C13: calculated and measured

CaMoO4 (I41/a)
- calculated, DFT-LDA: 55.85 GPa
- calculated, PET-OMat-S+D3(BJ) (machine-learned potential): 48.75 GPa
- expt.: 44.6 GPa (single crystal)
- expt.: 46.6 GPa (tetragonal, single crystal, 298 K)
- expt.: 44.8 GPa (single crystal, 293 K)
- expt.: 48.43 GPa (single crystal)

α-Ti
- calculated, DFT-LDA: 92.8 GPa
- calculated, HSE06 hybrid DFT: 75.1 GPa
- calculated, DFT (PBE): 76.12 GPa
- expt.: 69 GPa (hcp, single crystal, 298 K)
- expt.: 66 GPa (single crystal)

rutile MnF2 (P42/mnm)
- calculated, r2SCAN meta-GGA: 79.2 GPa
- calculated, DFT (PBE): 68.9 GPa
- calculated, HSEsol: 80.4 GPa
- expt.: 72.6 GPa (single crystal, 200 K, ultrasonic velocity)
- expt.: 70.9 GPa (rutile, single crystal, ultrasonic light diffraction)
- expt.: 71 GPa (rutile, single crystal, resonance frequency)
- expt.: 70.7 GPa (rutile, single crystal, 300 K, ultrasonic velocity)

PbTiO3 (P4mm)
- calculated, DFT (PBEsol): 77.77 GPa
- expt.: 99 GPa (single crystal, Brillouin scattering)
- expt.: 70 GPa (tetragonal)
- expt.: 77 GPa (single crystal, Brillouin scattering)

CaWO4 (I41/a)
- calculated, DFT (PBEsol): 45.93 GPa
- calculated, PBE0: 44.9 GPa
- calculated, r2SCAN meta-GGA: 48.09 GPa
- expt.: 39.2 GPa (tetragonal, single crystal, 298 K)
- expt.: 56.17 GPa (300 K, ultrasound velocities)

pyrargyrite Ag3SbS3
- calculated, r²SCAN+rVV10: 32.2 GPa
- expt.: 28 GPa (pyrargyrite, single crystal)

hcp Cd
- calculated, DFT (PBE): 30 GPa
- calculated, DFT-LDA: 51.2 GPa
- calculated, DFT (PBEsol): 38.2 GPa
- expt.: 40.6 GPa (hcp, single crystal)
- expt.: 39.9 GPa (hcp, single crystal, 300 K, adiabatic)
- expt.: 41 GPa (hexagonal, single crystal, 298 K, adiabatic)
- expt.: 40.1 GPa (hcp, single crystal, 298 K)

cinnabar (HgS)
- calculated, DFT-LDA: 31.43 GPa
- calculated, DFT (PBEsol): 15.83 GPa
- calculated, r2SCAN meta-GGA: 11.65 GPa
- expt.: 8.66 GPa (α (cinnabar), single crystal, constant electric field)

C40 TaSi2
- calculated, PET-OMAD-S (machine-learned potential): 102.7 GPa
- calculated, r2SCAN meta-GGA: 92.3 GPa
- calculated, DFT (PBEsol): 92.67 GPa
- expt.: 90.1 GPa (resonant ultrasound spectroscopy)

layered perovskite Sr2RuO4 (I4/mmm)
- calculated, HSE06 hybrid DFT: 74.8 GPa
- calculated, r2SCAN meta-GGA: 79.4 GPa
- calculated, PBE0: 72.4 GPa
- expt.: 85 GPa (tetragonal layered perovskite, single crystal, 4 K, resonant ultrasound spectroscopy)
- expt.: 71 GPa (300 K, resonant ultrasound spectroscopy)

tetragonal AgGaS2
- calculated, DFT (PBE): 51.4 GPa
- calculated, DFT-LDA: 68.48 GPa
- calculated, HSE06 hybrid DFT: 55.3 GPa
- expt.: 59.2 GPa (tetragonal, single crystal, 298 K)
- expt.: 59.6 GPa (average of published measurements)

zircon-type YVO4
- calculated, HSE06 hybrid DFT: 87.9 GPa
- calculated, MACE-MPA-0 (machine-learned potential): 90.53 GPa
- calculated, DFT (PBEsol): 87.23 GPa
- expt.: 81.2 GPa